Computed values

Formula & Space group & Case & Functional & Remark & Result & expt. \\
\hline
ZrSiC$_2$ & #156 & (0001)-plane biaxial strain: -1% & PBEsol & - & unit-cell parameter a 3.272 Å; c lattice constant 22.36 Å; ρ$_{calc}$ 4.593 g/cc; ⟨d$_{NN}$⟩ 1.970 Å; shortest bond length from Zr to its first coordination sphere 2.086 Å; maximum distance from Zr to its first-shell neighbors 2.254 Å & - \\
CdRhTe & F-43m & - & SOGGA & without LO-TO splitting & highest Γ-point phonon frequency 160 1/cm & - \\
Sn$_5$Pb$_3$Si$_2$ & #44 & - & PBEsol & - & average DOS within approximately ±0.2 eV of the Fermi level 0.161 states/eV per atom & - \\
Ta$_2$CdBr$_6$ & #12 & - & r2SCAN+D3(BJ) & - & heat of formation -0.96 eV/atom & - \\
BaHfPb$_2$O$_6$ & #216 & - & HSE06+BSE & - & optical transition energy (median) 6.714 eV & - \\
PbHg$_3$SSe$_3$ & #156 & (0001)-plane biaxial strain: -3% & r²SCAN & - & average volume per atom 29.9 Å^3/atom & - \\
Bi2Ge3O9 & P63/m & -1.2% biaxial strain in the (11-20) plane & rev-vdW-DF2 & - & directionally averaged hole effective mass (harmonic mean) 1.424 m0; strain energy 1.912 meV atom⁻¹; average in-plane stress (tensile positive) -1.428 GPa & - \\
Au$_2$CdPbS$_3$Te & #8 & - & r²SCAN & doubtful: the cell's symmetry or starting geometry may have kept it from a lower structure & heat of formation -0.18 eV/atom & - \\
Zr$_2$FeCo$_2$ & #71 & - & PBEsol+DMFT & - & maximum long-time d-shell magnetic moment in the paramagnetic phase 1.549 μB; maximum equal-time d-shell moment 2.208 μB & - \\
Mg$_3$HfTi$_2$Ni$_6$ & #65 & - & r²SCAN & - & ρ$_{calc}$ 6.760 g/cc; ⟨d$_{NN}$⟩ 2.559 Å; unit-cell parameter a 4.288 Å; lattice parameter b 12.89 Å; c lattice constant 6.218 Å; average first-shell bond length around the Ni site 2.796 Å & - \\
ScZr$_2$Rh$_4$Zn & #166 & - & PET-MAD-S 1.6 (machine-learned potential) & without LO-TO splitting & highest Γ-point phonon frequency 263 1/cm & - \\
Sr2Pt3LiAs4 & P-4m2 & - & mBEEF & - & average DOS within approximately ±0.2 eV of the Fermi level 0.350 states/eV per atom & - \\
InGa$_2$AlP$_2$N$_2$ & #3 & +1% [010] uniaxial strain & PBEsol & - & average volume per atom 16.3 Å^3/atom & - \\
Ag2CuIn & P3m1 & at 12 GPa & r²SCAN & - & unit-cell parameter a 2.876 Å; c lattice constant 8.815 Å; ρ$_{calc}$ 10.36 g/cc; ⟨d$_{NN}$⟩ 2.687 Å; shortest bond length from In to its first coordination sphere 2.691 Å; maximum distance from In to its first-shell neighbors 2.914 Å & - \\
BaPt$_3$Cu$_2$ & #191 & - & HSE06 & - & K$_0$ 129 GPa & - \\
Mg$_2$Pt$_2$ZnIn & #115 & - & r²SCAN & - & average DOS within approximately ±0.2 eV of the Fermi level 0.395 states/eV per atom & - \\
yttrium chromite & #62 & - & WC & not the ground state & largest local spin magnetic moment μ$_{spin}$ 2.539 μB & ordered moment = 2.45 μB (orthorhombic perovskite, for Cr, 12 K, neutron powder diffraction) \\
RbAg$_2$TlSe$_2$ & #12 & - & PET-MAD-S 1.6 (machine-learned potential) & - & K$_0$ 33 GPa & - \\
IrB & Cmcm & - & WC & - & average DOS within approximately ±0.2 eV of the Fermi level 0.127 states/eV per atom & - \\
WNb$_2$MoAs$_4$ & #25 & - & PBEsol & - & average DOS within approximately ±0.2 eV of the Fermi level 0.464 states/eV per atom & - \\
WMo2Se6 & P-6m2 & +1.5% biaxial strain in the (0001) plane & GFN1-xTB (tight binding) & doubtful: it relaxed to a cell whose proportions differ from the given one's by over 8% & directionally averaged hole effective mass (harmonic mean) 0.682 m0; strain energy 4.528 meV atom⁻¹; average in-plane stress (tensile positive) 2.346 GPa & - \\
Co6N & P-31m & spins ferromagnetic & MGGAC & - & magnetization M 1.60 μB per atom & - \\
CrB-type zirconium monosilicide & - & +0.75% [100] uniaxial strain & PET-OMAD-S (machine-learned potential) & - & strain energy 0.443 meV atom⁻¹; σ$_{uniaxial}$ (tensile > 0) 1.105 GPa & - \\
B1 aluminum nitride & - & -1.5% [001] uniaxial strain & HSE06 & - & theoretical band gap 5.98 eV & unstrained AlN (phase not stated): band gap = 6.28 eV (5 K, direct, optical absorption) \\
Sr$_2$MnReO$_6$ & #225 & under 8 GPa pressure & BEEF-vdW & doubtful & average volume per atom 11.9 Å^3/atom & - \\
L12-ordered Fe$_3$Pt & - & - & LDA & doubtful: it includes the strain energy of another functional's geometry & heat of formation 0.00 eV/atom & - \\
C$_6$Br$_4$O$_6$Ru$_2$ & #12 & shear strain of +3.6% between the [100] and [010] directions & r2SCAN+D3(BJ) & - & strain energy 0.387 meV atom⁻¹; τ 0.179 GPa & - \\
Pb$_4$Sn$_3$S$_6$Se & #8 & +2% [010] uniaxial strain & B1WC & - & theoretical band gap 0.65 eV & - \\
Zn3CuSe4 & P-43m & - & r²SCAN & without LO-TO splitting & highest Γ-point phonon frequency 216 1/cm & - \\
W$_2$Co$_3$NiSi$_6$ & #160 & - & MACE-MPA-0 (machine-learned potential) & - & frequency of the lowest Γ-point optical mode (negative values denote imaginary frequencies) 68.46 1/cm & - \\
Na$_2$BiFeO$_4$ & #10 & - & mBJ & - & theoretical band gap 1.35 eV & - \\
Ge2STe & R3m & +0.75% biaxial strain in the (0001) plane & MACE-MPA-0 (machine-learned potential) & - & frequency of the lowest Γ-point optical mode (negative values denote imaginary frequencies) 62.89 1/cm & - \\